With r²SCAN, we obtain for InGa$_{5}$BSb$_{7}$ (R3m) a density of electronic states g(E) within roughly 0.4 eV on either side of the Fermi level of 0.049 states/eV per atom.
With SG4, we obtain for SnSi$_{6}$CGe$_{6}$ (R3m) a density of electronic states g(E) within roughly 0.4 eV on either side of the Fermi level of 0.113 states/eV per atom.
Calculations on NbW2MoS8 (Pmm2) (+1.2% shear strain between [001] and [100]) with r²SCAN+D3(BJ) yield a density of electronic states g(E) within roughly 0.4 eV on either side of the Fermi level of 0.264 states/eV per atom, a strain energy per atom of 0.696 meV atom⁻¹ and a shear stress component of 1.034 GPa.
With SOGGA, we obtain for CrZrN2 (C2/m) (spins up-up-down) a density of electronic states g(E) within roughly 0.4 eV on either side of the Fermi level of 0.471 states/eV per atom, a spin polarization near the Fermi level of 2.03 %, a maximum spin magnetic moment on a single atom of 2.154 Bohr magnetons and a ΔE relative to the FM-initialised state of 119.6 meV per Cr atom.
With r²SCAN, we obtain for the chromium nickel telluride CrNi$_{3}$Te$_{4}$ (R3m) (spins 120° spiral) a density of electronic states g(E) within roughly 0.4 eV on either side of the Fermi level of 0.761 states/eV per atom and a maximum spin magnetic moment on a single atom of 2.735 Bohr magnetons.
Calculations on C$_{10}$H$_{6}$Cl$_{2}$AuI$_{4}$N$_{2}$ (P$\bar{1}$) with vdW-DF2 yield a density of electronic states g(E) within roughly 0.4 eV on either side of the Fermi level of 0.112 states/eV per atom.
Calculations on W3ZrS6Te2 (Imm2) (+1% uniaxial strain along [001]) with HSE06+D3(BJ) yield a density of electronic states g(E) within roughly 0.4 eV on either side of the Fermi level of 0.228 states/eV per atom, a strain energy per atom of 1.200 meV atom⁻¹ and a uniaxial stress σ (positive in tension) of 1.955 GPa.
Calculations on the iron niobium sulfide FeNb$_{2}$S$_{6}$ (Cc) with rVV10 yield a density of electronic states g(E) within roughly 0.4 eV on either side of the Fermi level of 0.396 states/eV per atom, a spin polarization near the Fermi level of 11.27 %, a maximum spin magnetic moment on a single atom of 0.946 Bohr magnetons and an energy relative to the Cm ordering with 67% unlike pairs of 39.71 meV atom⁻¹.
With r²SCAN, we obtain for Ba$_{3}$CaGe$_{2}$O$_{9}$ (P$\bar{3}$m1) (on the lattice of Ba3CaSn2O9) a density of electronic states g(E) within roughly 0.4 eV on either side of the Fermi level of 0.749 states/eV per atom.
With HSE, we obtain for the palladium nickel germanide PdNi$_{7}$Ge$_{4}$ (P$\bar{3}$m1) a density of electronic states g(E) within roughly 0.4 eV on either side of the Fermi level of 0.370 states/eV per atom.
With r²SCAN+SOC, we obtain for Ni7PtSn8 (P-3m1) (-2.25% uniaxial strain along [1-100]) a density of electronic states g(E) within roughly 0.4 eV on either side of the Fermi level of 0.437 states/eV per atom.
With LDA, we obtain for CoGa$_{3}$ intermetallic (P4$_{2}$/mnm) a density of electronic states g(E) within roughly 0.4 eV on either side of the Fermi level of 0.335 states/eV per atom.
Calculations on the zirconium platinum germanide Zr$_{4}$Pt$_{7}$Ge$_{6}$ (Im$\bar{3}$m) with r²SCAN yield a density of electronic states g(E) within roughly 0.4 eV on either side of the Fermi level of 0.700 states/eV per atom.
Calculations on the platinum nickel silicide PtNiSi$_{2}$ (Pm) with r²SCAN yield a density of electronic states g(E) within roughly 0.4 eV on either side of the Fermi level of 0.273 states/eV per atom.
With r²SCAN, we obtain for Ti$_{3}$Pt$_{5}$ intermetallic (P2/m) a density of electronic states g(E) within roughly 0.4 eV on either side of the Fermi level of 0.752 states/eV per atom and a maximum spin magnetic moment on a single atom of 0.589 Bohr magnetons.
Calculations on the palladium vanadium germanide PdV$_{7}$Ge$_{4}$ (P$\bar{3}$m1) (on the lattice of PdNi7Ge4) with optPBE-vdW yield a density of electronic states g(E) within roughly 0.4 eV on either side of the Fermi level of 0.897 states/eV per atom.
With GGA-PBEsol, we obtain for In2GaAs3 (C2/m) (-1% biaxial strain in the (001) plane) a density of electronic states g(E) within roughly 0.4 eV on either side of the Fermi level of 0.329 states/eV per atom, a strain energy per atom of 2.272 meV atom⁻¹ and a direction-averaged in-plane stress σ$_{ip}$ (positive for tension) of -1.703 GPa.
With GGA-PBEsol, we obtain for FeCo$_{2}$Al$_{3}$ intermetallic (I4/mmm) (I4/mmm order with 56% unlike pairs) a density of electronic states g(E) within roughly 0.4 eV on either side of the Fermi level of 0.712 states/eV per atom and a ΔE relative to the P4/mmm configuration of -7.445 meV atom⁻¹.
Calculations on the zirconium cobalt germanide ZrCoGe (Pnma) (-1% uniaxial strain along [010]) with HISS yield a density of electronic states g(E) within roughly 0.4 eV on either side of the Fermi level of 0.454 states/eV per atom.
Calculations on the bismuth oxide BiO$_{2}$ (P4$_{2}$/mnm) (started as rutile) with GGA-PBEsol yield a density of electronic states g(E) within roughly 0.4 eV on either side of the Fermi level of 0.362 states/eV per atom.
With BEEF-vdW, we obtain for the niobium selenide NbSe$_{2}$ (P6$_{3}$mc) a density of electronic states g(E) within roughly 0.4 eV on either side of the Fermi level of 0.746 states/eV per atom.
Calculations on IrIn$_{2}$ intermetallic (Fddd) (-1.5% uniaxial strain along [100]) with GGA-PBEsol yield a density of electronic states g(E) within roughly 0.4 eV on either side of the Fermi level of 0.523 states/eV per atom, a strain energy per atom of 2.027 meV atom⁻¹ and a uniaxial stress σ (positive in tension) of -2.127 GPa.
With AM05+SOC, we obtain for orthorhombic MnCoSi (Pnma) (+1% biaxial strain in the (001) plane) a density of electronic states g(E) within roughly 0.4 eV on either side of the Fermi level of 0.724 states/eV per atom, a maximum spin magnetic moment on a single atom of 2.772 Bohr magnetons and a max. abs. orbital moment on a single atom of 0.030 Bohr magnetons. Experimentally, unstrained MnCoSi (Pnma) has an ordered moment of 2.6 μB (for Mn, at 4.2 K, by neutron diffraction).
With r²SCAN+rVV10, we obtain for ordered Hf$_{0.2}$Zr$_{0.8}$SeTe (P3m1) (-1.5% uniaxial strain along [1-100]) a density of electronic states g(E) within roughly 0.4 eV on either side of the Fermi level of 0.224 states/eV per atom, a strain energy per atom of 1.755 meV atom⁻¹ and a uniaxial stress σ (positive in tension) of -1.221 GPa.
Calculations on Zr$_{5}$PtFe$_{4}$ intermetallic (P4/mmm) (spins alternating (110) planes) with r²SCAN yield a density of electronic states g(E) within roughly 0.4 eV on either side of the Fermi level of 0.680 states/eV per atom and a maximum spin magnetic moment on a single atom of 1.106 Bohr magnetons.
Calculations on Ti$_{4}$GeSe$_{10}$ (P$\bar{3}$m1) with MGGAC yield a density of electronic states g(E) within roughly 0.4 eV on either side of the Fermi level of 0.192 states/eV per atom.
With mTASK, we obtain for SrCa$_{2}$Cr$_{3}$Ni$_{3}$P$_{6}$ (F222) (at 9 GPa) a density of electronic states g(E) within roughly 0.4 eV on either side of the Fermi level of 0.456 states/eV per atom.
Calculations on the zinc iron oxide ZnFe$_{2}$O$_{4}$ (I4$_{1}$/amd) with GGA-PBEsol (remark: doubtful) yield a density of electronic states g(E) within roughly 0.4 eV on either side of the Fermi level of 0.627 states/eV per atom and a maximum spin magnetic moment on a single atom of 3.578 Bohr magnetons. Measurements on ZnFe2O4 (spinel, Fd-3m) find an ordered moment of 4 μB (for Fe, extrapolated to 0 K).
Calculations on the cadmium rhodium fluoride CdRhF$_{6}$ (P$\bar{3}$1c) with GAM yield a density of electronic states g(E) within roughly 0.4 eV on either side of the Fermi level of 0.557 states/eV per atom, a spin polarization near the Fermi level of -75.95 % and a maximum spin magnetic moment on a single atom of 0.679 Bohr magnetons.
Calculations on the titanium zirconium molybdenum sulfide Ti$_{2}$ZrMoS$_{8}$ (P2/m) with TM yield a density of electronic states g(E) within roughly 0.4 eV on either side of the Fermi level of 0.361 states/eV per atom, a spin polarization near the Fermi level of 16.79 % and a maximum spin magnetic moment on a single atom of 0.952 Bohr magnetons.
With rVV10, we obtain for Sn2GeTeSe3 (P1) (P1 order with 42% unlike pairs) a density of electronic states g(E) within roughly 0.4 eV on either side of the Fermi level of 0.366 states/eV per atom.
Calculations on Mn2IrCo2NiAl2 (Imma) with GGA-PBEsol yield a density of electronic states g(E) within roughly 0.4 eV on either side of the Fermi level of 0.513 states/eV per atom, a spin polarization near the Fermi level of 28.13 % and a maximum spin magnetic moment on a single atom of 3.071 Bohr magnetons.